We ran HSE06 on RbSbO3 in Pn-3, #201 and found that its calculated least direct gap is 3.73 eV. We ran HSE06 on manganese bismuth telluride in R-3m, #166 and found that its calculated least direct gap is 1.37 eV. In experiments on Bi2MnTe4 (R-3m), the band gap is 0.17 eV (single crystal, 30 K, infrared interband onset).